Calculated properties

1. rocksalt tin monosulfide: DFT-LDA volume per atom 23.5 Å3/atom [lab value: volume = 24.39 Å³/atom (diffraction)]
2. AlN in P63/mmc, at 2 GPa: rev-vdW-DF2 volume per atom 14.3 Å3/atom [lab value: AlN (P63mc) at ambient pressure: volume = 10.43 Å³/atom (diffraction)]
3. B2 thallium bromide: DFT (PBEsol) volume per atom 29.8 Å3/atom [lab value: volume = 31.52 Å³/atom (diffraction)]
4. tetragonal ordered Cd₀.₈Hg₀.₂Se in I-4m2: DFT (r2SCAN) volume per atom 29.1 Å3/atom